{"formula": "CuSnO2", "case": "2D sheet, +2.25% biaxial strain in its plane", "xc": "DFT (LDA)", "remark": "doubtful", "work function [eV]": 5.4}
{"formula": "BaZnOS (barium zinc oxysulfide)", "sg": "Cmcm, no. 63", "case": "+3.6% biaxial strain in the (100) plane", "xc": "GLLB-SC", "calculated min. direct gap [eV]": 4.394}
{"formula": "InGa4AlP6", "sg": "P3m1", "xc": "SevenNet-l3i5 (machine-learned potential)", "elastic modulus C44 [GPa]": 30.42, "isotropic Poisson ratio (VRH)": 0.273, "Vickers hardness HV from an empirical formula [GPa]": 5.546, "longitudinal wave velocity of the polycrystalline aggregate [km/s]": 5.523, "transverse elastic wave velocity in the polycrystal [km/s]": 3.085, "θD^el [K]": 366.3}
{"formula": "ZnCdV2O7", "sg": "C2", "case": "C2 order with 33% unlike pairs", "xc": "DFT-r2SCAN", "remark": "doubtful: it includes the strain energy of another functional's geometry", "E − E(C2 order, 100% unlike pairs) [meV/atom]": 14.36}
{"formula": "WMoSi4", "sg": "C2/m", "case": "-1% uniaxial strain along [100]", "xc": "DFT-PBEsol", "unit cell dimension a [angstrom]": 8.373, "b-axis lattice constant [angstrom]": 3.207, "lattice constant c [angstrom]": 6.398, "ρ [g/cm3]": 8.174, "average nearest-neighbor distance [angstrom]": 2.579, "minimum distance from W to its nearest neighbors [angstrom]": 2.598}
{"formula": "In5P4As", "sg": "I-4, no. 82", "case": "at 4 GPa", "xc": "DFT-PBE", "unit cell dimension a [angstrom]": 9.285, "lattice constant c [angstrom]": 5.873, "ρ [g/cm3]": 5.069, "average nearest-neighbor distance [angstrom]": 2.534, "minimum distance from In to its nearest neighbors [angstrom]": 2.526, "longest In–neighbour distance in the first coordination sphere [angstrom]": 2.604}
{"formula": "zinc-blende TiC", "sg": "F-43m", "xc": "PET-OMAD-S (machine-learned potential)", "remark": "without LO-TO splitting", "top zone-centre optical mode [cm-1]": 570}
{"formula": "BiSb3SeTe5", "sg": "R3m, no. 160", "xc": "PET-MAD-S 1.6+D3(BJ) (machine-learned potential)", "VRH shear modulus G [GPa]": 17.88, "Young's modulus E in the Hill approximation [GPa]": 45.17, "elastic modulus C11 [GPa]": 65.37, "elastic modulus C12 [GPa]": 20.58, "elastic modulus C13 [GPa]": 20.94, "elastic modulus C33 [GPa]": 38.96}
{"formula": "HfTi3Si4", "sg": "P21/m, no. 11", "case": "-0.75% uniaxial strain along [100]", "xc": "DFT-PBEsol", "DOS within ~0.4 eV of EF [states/eV per atom]": 0.390}
{"formula": "HfGeSiO6", "sg": "P2, no. 3", "xc": "DFT (LDA)", "calculated band gap Eg [eV]": 4.1}
{"formula": "Mg3Cd2O5", "sg": "I4/mmm, no. 139", "case": "+1.2% biaxial strain in the (100) plane", "xc": "PET-OMAD-S (machine-learned potential)", "atomic volume [Å³/atom]": 11}
{"formula": "MgAu", "sg": "Pm-3m, no. 221", "case": "on the lattice of LiAu", "xc": "PW91", "remark": "doubtful", "mean magnitude of the group velocity on the Fermi surface [10⁵ m/s]": 13.93}
{"formula": "W2Mo5CrN8", "sg": "Pm, no. 6", "case": "-3% uniaxial strain along [010]", "xc": "MS2", "calculated band gap Eg [eV]": 0.0}
{"formula": "Ir2CoNi5Si8", "sg": "Pm, no. 6", "case": "+3% biaxial strain in the (001) plane", "xc": "PET-OMat-S (machine-learned potential)", "energy relative to the unstrained structure [meV/atom]": 18.17, "mean in-plane stress σ∥ (positive = tensile) [GPa]": 7.197}
{"formula": "Ca2TiVO6", "sg": "P4/mmm", "xc": "SevenNet-l3i5 (machine-learned potential)", "VRH shear modulus G [GPa]": 70.88, "Young's modulus E in the Hill approximation [GPa]": 187.0, "elastic modulus C11 [GPa]": 251.4, "elastic modulus C12 [GPa]": 150.9, "elastic modulus C13 [GPa]": 119.9, "elastic modulus C33 [GPa]": 264.4}
{"formula": "Mn2Al8Ge", "sg": "P21/c, no. 14", "xc": "DFT-PBE", "largest local spin magnetic moment μ_spin [μ_B]": 0.000}
{"formula": "ZrFe2C", "sg": "Fm-3m, no. 225", "case": "on the lattice of TiFe2C", "xc": "DFT-PBEsol", "average nearest-neighbor distance [angstrom]": 2.305, "mean distance d_avg of the 8 nearest atoms from the Zr site [angstrom]": 2.305}
{"formula": "Ca3PCl3", "sg": "Pm-3m", "case": "on the lattice of Ca3AsCl3", "xc": "DFT-PBEsol", "calculated min. direct gap [eV]": 1.739}
{"formula": "InAlSb2", "sg": "P-4m2", "xc": "PET-OMat-S (machine-learned potential)", "VRH shear modulus G [GPa]": 22.35, "Young's modulus E in the Hill approximation [GPa]": 57.14, "elastic modulus C11 [GPa]": 77.47, "elastic modulus C12 [GPa]": 19.13, "elastic modulus C13 [GPa]": 33.09, "elastic modulus C33 [GPa]": 61.20}
{"formula": "corundum-type chromic oxide", "case": "at 10 GPa", "xc": "rigid-ion Morse (force field)", "atomic volume [Å³/atom]": 9, "measured": "Cr2O3 (R-3c) at ambient pressure: volume = 9.62 Å³/atom (diffraction)"}
{"formula": "HgMn3Te4", "sg": "P-3m1, no. 164", "xc": "PET-OMat-S (machine-learned potential)", "B0 [GPa]": 14}
{"formula": "Ti2BiAlO6", "sg": "P4/mmm, no. 123", "case": "at 5 GPa", "xc": "DFT-r2SCAN", "unit cell dimension a [angstrom]": 3.872, "lattice constant c [angstrom]": 7.746, "ρ [g/cm3]": 6.114, "average nearest-neighbor distance [angstrom]": 2.083, "minimum distance from Ti to its nearest neighbors [angstrom]": 1.906, "longest Ti–neighbour distance in the first coordination sphere [angstrom]": 1.967}
{"formula": "Ga2AlAs3", "sg": "Imm2, no. 44", "case": "-1% biaxial strain in the (001) plane", "xc": "DFT (LDA)", "lowest optical-branch frequency at the BZ center (negative for an imaginary mode) [cm-1]": 74.82}
{"formula": "Sr2Hf2O5Te", "sg": "I422", "case": "at 6 GPa", "xc": "DFT-r2SCAN", "calculated min. direct gap [eV]": 2.175}
{"formula": "B2 WMo", "xc": "SCAN", "atomic volume [Å³/atom]": 16}
{"formula": "Y2ScGaN4", "sg": "R-3m", "case": "-3% uniaxial strain along [1-100]", "xc": "SevenNet-0+D3(BJ) (machine-learned potential)", "atomic volume [Å³/atom]": 12}
{"formula": "AlBN2", "sg": "P-6m2, no. 187", "case": "at 4 GPa", "xc": "DFT (LDA)", "calculated min. direct gap [eV]": 2.017}
{"formula": "Al3InAs4", "sg": "P-43m, no. 215", "xc": "DFT-r2SCAN", "atomic volume [Å³/atom]": 24}
{"formula": "marcasite-type iron diphosphide", "xc": "DFT-PBE", "remark": "doubtful", "direction-averaged hole mass mh (harmonic mean) [m0]": 1.705}
{"formula": "Ce2NiSi3", "sg": "P-6m2, no. 187", "case": "-1.5% uniaxial strain along [11-20]", "xc": "DFT-PBEsol", "remark": "doubtful", "DOS within ~0.2 eV of EF [states/eV per atom]": 1.038}
{"formula": "SnSi2Ge3", "sg": "P3m1, no. 156", "xc": "r²SCAN+rVV10", "atomic volume [Å³/atom]": 24}
{"formula": "Al4SbAs3", "sg": "P-43m, no. 215", "case": "-0.75% biaxial strain in the (001) plane", "xc": "DFT-PBE", "calculated band gap Eg [eV]": 0.7}